formula & space group & theory & V/N [Å³/atom] & lab value \\
\hline
Co$_2$NiRhAg$_4$Cu$_8$ & #99 & DFT (PBEsol) & 12.7 & - \\
CuNiZn$_2$ & #123 & PET-OMat-S (machine-learned potential) & 12.4 & - \\
ordered ZnIn$_{0.5}$Al$_{1.5}$O$_4$ & #8 & DFT (PBE) & 10.8 & - \\
GaAlSe$_3$ & #155 & DFT (PBEsol) & 20.9 & - \\
Cu$_2$CdTiS$_4$ & #121 & PET-OMat-S (machine-learned potential) & 20.5 & - \\
BaAgAs & #194 & r2SCAN meta-GGA & 27.8 & volume = 27.32 Å³/atom (diffraction) \\
Li$_3$Cl$_2$I & #139 & DFT-LDA & 19.0 & - \\
zinc-blende AlAs & F-43m & GFN1-xTB (tight binding) & 21.7 & volume = 22.67 Å³/atom (diffraction) \\
MgGeO3 & C2/m & DFT (PBE) & 11.3 & MgGeO3 (C2/c): volume = 10.88 Å³/atom (293 K, diffraction) \\
Al$_{12}$P$_9$SbAs$_2$ & #8 & SevenNet-0 (machine-learned potential) & 21.8 & - \\
Bi$_2$P$_2$Te$_3$ & #12 & AM05 & 27.9 & - \\
CoTc$_3$ & #221 & DFT (PBE) & 13.4 & - \\
In2PSb & P3m1 & DFT (PBE) & 31.3 & - \\
Zr4GeC3 & P-43m & DFT (PBE) & 18.9 & - \\
La2Co3 & Cmce & MACE-MPA-0 (machine-learned potential) & 19.2 & volume = 19.59 Å³/atom (diffraction) \\
AlIn$_2$NP$_2$ & #6 & MACE-MPA-0 (machine-learned potential) & 20.0 & - \\